| Crystal | Space group | System | experiment | Theory | Remark | Result |
|---|---|---|---|---|---|---|
| trigonal GaAlN₂ (112̄0) | P3m1 | film thickness 6.3 Å | - | DFT (PBE) | - | electron affinity 3.67 eV |
| rhombohedral GeI₂ | R3̄m | - | GeI2 (P-3m1): band gap = 2.59 eV (optical measurement) | LDA (VWN) | - | calculated smallest direct gap 1.850 eV |
| δ-TiH₂ | - | substitutional W on the Ti site (W_Ti), 1-in-16 replacement | - | DFT (r2SCAN) | - | substitution energy 2.27 eV |
| rhombohedral GeBi₂Se₄ | R3m | - | - | hybrid DFT (HSE06) | - | calculated band gap 0.46 eV |
| tetragonal CdO (0 0 1) | P4₂/mnm | film thickness 5.4 Å | CdO (Fm-3m): mean surface energy = 0.5 J/m² (rough surface enthalpy from heat of dissolution of powder, heat of solution calorimetry) | DFT (PBEsol) | - | surface energy 1.00 J/m² |
| trigonal MgCdSe₂ | P3m1 | - | - | DFT (PBE) | - | hole mass (harmonic mean over directions) 0.363 m_e |
| SnO2 | P3121 | (0001) surface, 8.3 Å film | SnO2 (P42/mnm): electron affinity = 4.8 eV | DFT (LDA) | - | electron affinity 5.83 eV |
| orthorhombic Ga₂AlNP₂ (1 0 0) | Imm2 | film thickness 7.3 Å | - | DFT (PBE) | - | ionization potential 5.13 eV |
| monoclinic GeTe₃S | Cm | - | - | rev-vdW-DF2 | - | formation energy -0.01 eV per atom |
| C40 TaSi₂ (0001) | P6₂22 | film thickness 4.4 Å | - | DFT (PBE) | - | mean distance to the nearest neighbour 2.574 Å; distance between the film's outermost nuclei 2.404 Å; shortest distance between two atoms 2.574 Å |
| tetragonal MgCdGe₂As₄ | I4̄ | neutral vacant Cd site (Va_Cd), periodic cell with 32 atoms | - | DFT (PBE) | - | mean outward shift of the defect site's first shell of neighbours -0.295 Å; largest shift of a host atom 0.330 Å |
| L10 NiFe | P4/mmm | - | - | DFT (PBE) | doubtful: it includes the strain energy of another functional's geometry | formation energy -0.05 eV per atom |
| orthorhombic GeC | Imm2 | neutral vacant Ge site (Va_Ge) (site 2 of 3), periodic cell with 30 atoms | - | DFT (r2SCAN) | - | density of states within about 0.4 eV of the Fermi level 0.257 states/eV per atom |
| trigonal Hf₂TiNb₃N₆ | P3m1 | substitutional C on the N site (C_N) (site 1 of 6), 1-in-24 replacement | - | DFT (r2SCAN) | - | density of states within about 0.4 eV of the Fermi level 0.286 states/eV per atom |
| O3-NaCrO₂ | - | substitutional F on the O site (F_O), 1-in-14 replacement | - | PBE+U | not the ground state | net spin moment of the cell 22 μB; largest spin moment on one atom 3.303 μB |
| KLuS2 | R-3m | (11-20) surface, 4.0 Å film | - | DFT (PBEsol) | - | electron affinity 2.41 eV |